Simulation summary

AlIn3N4 (space group P3m1, #156), in the Ga3AlN4 lattice by HSE06 → computed smallest direct gap 1.940 eV
InSbSe3, sheet, on the lattice of BiSbSe3 by PBEsol → computed smallest direct gap 1.146 eV
ScGa5N6 (space group Cm, #8), in the Ga5AlN6 lattice by WC → computed smallest direct gap 2.511 eV
SiBr4 (space group P21/c), +1.5% uniaxial strain along [001] by LDA → computed smallest direct gap 3.900 eV
HfF2I2 (space group Cmmm, #65), uniaxially strained by +1.6% along [100] by PBE+D3(BJ) → computed smallest direct gap 1.627 eV
GaInO3 (space group R3c, #161), (11-20) biaxial strain, ε = -3% by HSE06@PBE → computed smallest direct gap 3.217 eV [experiment: unstrained GaInO3 (β-Ga2O3 type, C2/m): band gap = 3.3 eV (approximate)]
Mg3Zn2S5 (space group Immm), -2% uniaxial strain along [010] by HSE06@PBE → computed smallest direct gap 2.239 eV
caesium hexafluorobromate (space group R-3, #148), uniaxially strained by -0.75% along [0001] by GW (G0W0@PBEsol) → computed smallest direct gap 7.079 eV
AlIn2Sb3 (space group Imm2, #44), in the Ga2AlSb3 lattice by HSE06@PBE → computed smallest direct gap 1.805 eV
YAl3O6 (space group C2/m), -3.6% biaxial strain in the (001) plane by HSE06@PBE → computed smallest direct gap 6.710 eV
Bi2YO4Cl (space group P4/mmm, #123) by PBE+U → computed smallest direct gap 1.660 eV
rhombohedral lanthanum gallium oxide by HSE06 → computed smallest direct gap 5.157 eV [experiment: LaGaO3 (Pnma): band gap = 4.4 eV]
AlB7N8 (space group Cmm2, #35) by PBE+D3(BJ) → computed smallest direct gap 4.004 eV
ZrHf2S6 (space group C2/m, #12), (001) biaxial strain, ε = -4.5% by optB88-vdW → computed smallest direct gap 0.539 eV
rock-salt strontium monoselenide, (001) biaxial strain, ε = +2% by GW (G0W0@PBE) → computed smallest direct gap 4.172 eV [experiment: unstrained SrSe (NaCl structure, Fm-3m): smallest direct gap = 4.47 eV (2 K, at X)]
Ti2LaKO6 (space group P4/mmm, #123) by LDA → computed smallest direct gap 1.959 eV
cooperite (platinum monosulfide), (100) biaxial strain, ε = +0.5% by GW (G0W0@PBE) → computed smallest direct gap 1.148 eV [experiment: unstrained PtS (P42/mmc): optical gap = 0.8 eV (300 K, direct)]
Ga3AlP2As2 (space group Amm2) by GW (G0W0@PBE) → computed smallest direct gap 1.816 eV
VNb2TaO10 (space group Pm, #6), uniaxially strained by -0.5% along [100] by PBEsol → computed smallest direct gap 1.786 eV
ZnCdTe2 (space group P-4m2, #115), in the HgZnTe2 lattice by r2SCAN → computed smallest direct gap 1.336 eV
B1 indium(III) nitride by AM05 (remark: doubtful: the gap is so narrow that the bands may be crossed or inverted) → computed smallest direct gap 0.913 eV [experiment: InN (P63mc): band gap = 0.7 eV (photoluminescence)]
Ga2Sr3O5Cl2 (space group I4/mmm, #139) by PBE+D3(BJ) → computed smallest direct gap 2.466 eV
K3ClI2 (space group P-3m1), +2.4% biaxial strain in the (11-20) plane by GW (G0W0@PBE) → computed smallest direct gap 5.881 eV
Ga2AlLaO6 (space group R3, #146) by GW (G0W0@PBE) → computed smallest direct gap 4.951 eV
hafnium titanate (space group I-4m2, #119) by HSE06 → computed smallest direct gap 4.080 eV
Rb2Ge2Cl3Br3 (space group P-4m2, #115) by HSE06@PBE → computed smallest direct gap 0.860 eV
magnesium germanium nitride (space group P3m1, #156), [1-100]–[0001] shear strain: +6.75% by PBE (remark: doubtful: the gap is so narrow that the bands may be crossed or inverted) → computed smallest direct gap 0.067 eV [experiment: MgGeN2 (Pna21): band gap = 4.28 eV (film, optical transmittance)]
tetragonal potassium hexachlorostannate(IV) (space group P4/mnc, #128) by revPBE → computed smallest direct gap 2.726 eV
platinum(IV) sulfide (space group P-3m1, #164), uniaxially strained by -1.6% along [1-100] by PBE0 → computed smallest direct gap 1.979 eV
MoWS4 (space group P-6m2, #187), (0001) biaxial strain, ε = +3% by LDA → computed smallest direct gap 1.245 eV [experiment: unstrained Mo0.5W0.5S2 (alloy, 2H, P63/mmc): smallest direct gap = 1.94 eV (80 K, reflectance spectroscopy)]
orthorhombic InS (space group Pnnm), -2.25% biaxial strain in the (001) plane by PBEsol → computed smallest direct gap 1.188 eV [experiment: unstrained InS (orthorhombic, Pnnm): smallest direct gap = 2.58 eV (single crystal, 10 K, optical absorption)]
SnSiO4 (space group Cmmm, #65), (100) biaxial strain, ε = -0.8% by HSE06@PBE → computed smallest direct gap 3.794 eV